Computed values

monoclinic HfTaC₂ (space group Pm) (applied [001]–[010] shear of +1.5%) was studied in PET-MAD-S 1.6 (machine-learned potential), where its ΔE vs. the undeformed cell equals 1.572 meV per atom and its shear stress equals 2.936 GPa. pyrite-type nickel disulphide (-1% (001) biaxial strain) was studied in DFT (PBEsol), where its cell volume per atom equals 13.9 Å³ per atom. In experiments on unstrained NiS2 (Pa-3), the volume is 15.33 Å³/atom (diffraction). trigonal VMoS₂Se₂ (space group P3m1) was studied in PBE+D3(BJ) (remark: doubtful: the average over energy may be far from the value at the Fermi level itself, and can even change the other way), where its density of states within about 0.2 eV of the Fermi energy equals 0.287 states/eV per atom. Within PET-MAD-S 1.6 (machine-learned potential), tetragonal BaCuSeF (space group P4/nmm) is found to have a lowest zone-centre optic mode frequency (negative when imaginary) of 47.84 cm-1. Within DFT (PBE), rhombohedral HfSi₄C₅ (space group R3m) is found to have a harmonic average of the effective mass of holes over crystal directions of 0.762 m0. Within PBE+D3(BJ), 1T-stannic selenide (+1% (0001) biaxial strain) is found to have a ΔE vs. the undeformed cell of 1.618 meV per atom and a half-trace of the in-plane stress tensor (compression negative) of 1.060 GPa. Within PBE0@PBE, Tl3AsSe3 (space group R3m) is found to have a calculated band gap of 1.90 eV. As measured, it has a band gap of 1.3 eV. Within revTPSS, MgCN2 (space group R-3m) is found to have a cell volume per atom of 11.0 Å³ per atom. tetragonal Hg₂SeTe (space group P4̄m2) was studied in Stillinger-Weber (force field), where its cell volume per atom equals 30.8 Å³ per atom. Within GFN1-xTB (tight binding), rhombohedral Si₅Ge₂Sn₃ (space group R3m) (-3% (0001) biaxial strain) is found to have a ΔE vs. the undeformed cell of 13.33 meV per atom and a half-trace of the in-plane stress tensor (compression negative) of -2.193 GPa. Within DFT (PBEsol), orthorhombic VWTi₂O₈ (space group Pmmm) (cell parameters taken from HfWTi₂O₈) is found to have a total magnetic moment per atom of 0.17 Bohr magnetons per atom. W6RuPt (space group P4/mmm) was studied in DFT (PBE) (remark: doubtful: it includes the strain energy of another functional's geometry), where its ΔH_f equals 0.14 eV/atom. monoclinic Zn₂Sn₂P₃As (space group C2) (-1% (010) biaxial strain) was studied in DFT (PBEsol), where its maximum distance from P to its first-shell neighbors equals 2.522 Å and its out-of-plane strain normal to (010) equals 1.023 %. Within DFT-LDA, ReCl6 (space group R-3) (-3% uniaxial strain along [0001]) (remark: doubtful) is found to have a cell volume per atom of 20.9 Å³ per atom. cubic TaNiSi (space group F4̄3m) was studied in r2SCAN meta-GGA, where its cell volume per atom equals 14.9 Å³ per atom. tetragonal CoPtNi₂Al₄ (space group I4/mmm) was studied in DFT (PBE), where its ΔH_f equals -0.66 eV/atom. Within PBE+D3(BJ), monoclinic ScB₂N₃ (space group Cm) is found to have a crystallographic density D_x of 3.535 g/cm3, an average nearest-neighbor distance of 1.578 Å, an a of 10.53 Å, a length of lattice vector b of 2.673 Å, a unit-cell edge length c of 7.406 Å and a lattice angle β of the conventional cell of 101.8 °. A 2D sheet of iron monosulfide (uniaxially strained in-plane by +1.5%, normal to a shortest lattice vector) was studied in optB88-vdW, where its E_vac − E_F equals 4.92 eV. Within revTPSS, Cu2Te (space group Fm-3m) (at 6 GPa) is found to have a calculated band gap of 0.00 eV. In the lab, Cu2Te (phase not stated) at ambient pressure shows a band gap of 1.04 eV (300 K, indirect). Within PBE+U, hexagonal GdV₆Ge₄Si₂ (space group P6/mmm) is found to have a total magnetic moment per atom of 0.54 Bohr magnetons per atom. Within SevenNet-0 (machine-learned potential), Ni3Sn2Bi2 (space group Cm) (-2% uniaxial strain along [100]) is found to have a cell volume per atom of 19.7 Å³ per atom. Within PBE+D3(BJ), monoclinic WTi₃S₃Se₅ (space group Pm) (+0.75% (001) biaxial strain) is found to have a density of states within about 0.4 eV of the Fermi energy of 0.526 states/eV per atom, a ΔE vs. the undeformed cell of 1.001 meV per atom and a half-trace of the in-plane stress tensor (compression negative) of 1.361 GPa. Within B3LYP, trigonal lanthanum yttriate (space group P3m1) (-2.4% (112̄0) biaxial strain) is found to have a calculated direct band gap of 6.264 eV. Within HSE06@PBE, ZrSiO4 (space group P-3m1) is found to have a calculated direct band gap of 5.540 eV.